First-principles data

Task: estimate the MACE-MPA-0 (machine-learned potential) result for CsNaOsO<sub>4</sub> (space group No. 82).
Answer: bulk modulus 17 GPa

Q: What does MACE-MPA-0 (machine-learned potential) give for Ta3PdPt2 (space group P4/mmm)?
A: The average volume per atom is 16.3 Å3/atom.

Q: What does GW (G₀W₀@r²SCAN) give for ordered Cd<sub>0.4</sub>Zn<sub>0.6</sub>Se<sub>0.6</sub>Te<sub>0.4</sub> (space group No. 160) (at a pressure of 0.5 GPa)?
A: The calculated E<sub>g</sub> is 1.01 eV.

Task: estimate the EAM (force field) result for MgCo<sub>2</sub> (space group No. 227).
Answer: polycrystalline longitudinal elastic wave velocity v<sub>l</sub> 6.056 km/s, transverse wave speed c<sub>T</sub> in a polycrystalline solid 3.057 km/s and θ<sub>D</sub>^el 417.2 K

Task: estimate the r²SCAN+D3(BJ) result for Ti<sub>2</sub>Ag (space group No. 139) (under uniaxial strain of -2.25% in the [001] direction).
Answer: average volume per atom 16.7 Å3/atom

Task: estimate the PBEsol+D3 result for Rb<sub>3</sub>SbO<sub>4</sub> (space group No. 44).
Answer: calculated smallest valence-to-conduction band gap at the same k-point 2.428 eV

Task: estimate the LAK result for TiWS<sub>3</sub>Se (space group No. 156) (at the lattice parameters of NbWS<sub>3</sub>Se).
Answer: density of states N(E) averaged over approximately E<sub>F</sub> ± 0.4 eV 0.262 states/eV per atom

Task: estimate the HSEsol result for VNi<sub>3</sub>Se<sub>4</sub> (space group No. 111) (biaxial ε<sub>∥</sub> = +2%, (001) plane).
Answer: calculated E<sub>g</sub> 0.00 eV

When Ag2GeS3 (Cmc21) is measured, the optical gap is 2.04 eV (extrapolated as for an indirect gap, at an unstated temperature, by diffuse reflectance, on a polycrystalline sample).
Task: estimate the rMGGAC result for Ag<sub>2</sub>GeS<sub>3</sub> (space group No. 9).
Answer: calculated E<sub>g</sub> 1.11 eV

Task: estimate the PBEsol result for NiAu<sub>6</sub>Al (space group No. 123).
Answer: average volume per atom 15.9 Å3/atom

Q: What does SCAN give for NiAl (space group No. 166)?
A: The density of states N(E) averaged over approximately E<sub>F</sub> ± 0.2 eV is 0.389 states/eV per atom and the average Fermi velocity is 6.490 10⁵ m/s.

Q: What does PBEsol give for Ba<sub>2</sub>MnNbO<sub>6</sub> (space group No. 225) (remark: not the ground state)?
A: The net spin moment is 0.39 μB/atom.